Computed values

Crystal & Symmetry & Case & Functional & Result & measured \\
\hline
PbGa$_2$O$_4$ & Ama2 & - & DFT (PBEsol) & mean atomic volume 15.1 Å³/atom & volume 15.07 Å³/atom (diffraction) \\
La$_2$CdSnO$_6$ & P2$_1$/c & shear strain of +3.6% between the [100] and [010] directions & DFT-LDA & calculated lowest direct bandgap 1.136 eV & - \\
TaNbAsP & Imm2 & -0.5% (100) biaxial strain & DFT (PBEsol) & strain energy E$_s$ 0.824 meV/atom; average in-plane normal stress (+ tensile, − compressive) -1.607 GPa & - \\
ScCu$_3$Se$_3$ & R-3 & at a pressure of 10 GPa & DFT (PBEsol) & calculated lowest direct bandgap 0.868 eV & - \\
Sc4SeS5 & - & sheet & r²SCAN+D3(BJ) & enthalpy of formation -2.00 eV/atom & - \\
SiO$_2$ (silica) & P6$_2$22 & - & PBE+D3 & enthalpy of formation -2.68 eV/atom & SiO2 (low quartz (α-quartz), P3121): formation enthalpy -910.9 kJ/mol, or -3.147 eV/atom (298 K) \\
Pr$_2$FeS$_4$ & R-3m & - & DFT (PBE) & enthalpy of formation -1.65 eV/atom & - \\
TaTi4C5 & R-3m & +0.75% biaxial strain in the (0001) plane & DFT (PBE) & density of states within about 0.2 eV of the Fermi energy 0.213 states/eV per atom & - \\